Calculated properties

r2SCAN+rVV10 predicts that PdTiF₆ (space group R3̄, #148) has a calculated VBM–CBM gap of 2.30 eV.
HSE06 predicts that (ClO2F)2(Cl2)(ClF3)2 (space group P-1) has a calculated VBM–CBM gap of 3.05 eV.
r2SCAN gives Ti2O3 (space group C2/m) a calculated VBM–CBM gap of 0.00 eV. Measurements on Ti2O3 (corundum) find a band gap of 0.1 eV (approximate, low-temperature semiconducting phase).
HSE06 gives Sr2PtTiO6 (space group I4/m) a calculated VBM–CBM gap of 2.64 eV.
HSE06 gives LiYZr₂O₆ (space group Pca2₁, #29) a calculated VBM–CBM gap of 6.03 eV.
HSE06 predicts that Mg₃UN₄ (space group I4/mmm, #139) has a calculated VBM–CBM gap of 2.67 eV.
HSE06 with spin-orbit coupling gives NbS₄ (space group Ibam, #72) a calculated VBM–CBM gap of 1.75 eV.
r2SCAN predicts that NaNb₃O₈ (space group Pmmn, #59) has a calculated VBM–CBM gap of 3.13 eV.
HSE06 gives Li₃SF (space group P6₃/mmc, #194) a calculated VBM–CBM gap of 4.93 eV.
HSE06 gives HgHfSe2 (space group P-3m1) a calculated VBM–CBM gap of 0.74 eV.
HSE06 predicts that Ag2CuTaSe4 (space group P-42m) has a calculated VBM–CBM gap of 2.38 eV.
HSE06 gives AuI (space group P4₂/ncm, #138) a calculated VBM–CBM gap of 2.20 eV.
r2SCAN predicts that YAuIn (space group F-43m) has a calculated VBM–CBM gap of 0.00 eV.
r2SCAN predicts that B2 TiRu (space group Pm3̄m, #221) has a calculated VBM–CBM gap of 0.00 eV. In experiments on it, the band gap is 0 eV (B2, a metal, no gap).
r2SCAN predicts that MnCN2 (space group Pnnm) has a calculated VBM–CBM gap of 1.59 eV. Experiment gives MnCN2 (R-3m) a band gap of 3.4 eV (powder, 295 K, N K-edge X-ray emission and absorption).
r2SCAN gives FeBeB (space group P4/nmm) a calculated VBM–CBM gap of 0.00 eV.
HSE06 gives Ac₂MgSe₄ (space group Pnma, #62) a calculated VBM–CBM gap of 3.52 eV.
HSEsol gives Sr₃Ga₂As₄ (space group C2/c, #15) a calculated VBM–CBM gap of 1.31 eV.
HSE06 gives FrCsTe (space group P-62m) a calculated VBM–CBM gap of 2.10 eV.
HSE06 gives NaAu(IO₃)₄ (space group P1, #1) a calculated VBM–CBM gap of 3.60 eV. When NaAu(IO3)4 (P1) is measured, the band gap is 2.6 eV.
HSE06 gives CsTlPb₂F₆ (space group R3, #146) a calculated VBM–CBM gap of 4.80 eV.
r2SCAN predicts that TaW₃B₄ (space group Pm, #6) has a calculated VBM–CBM gap of 0.00 eV.
r2SCAN predicts that Li₃Lu (space group P6₃/mmc, #194) has a calculated VBM–CBM gap of 0.00 eV.
r2SCAN predicts that Ba₂FeTaO₆ (space group Fm3̄m, #225) has a calculated VBM–CBM gap of 1.85 eV.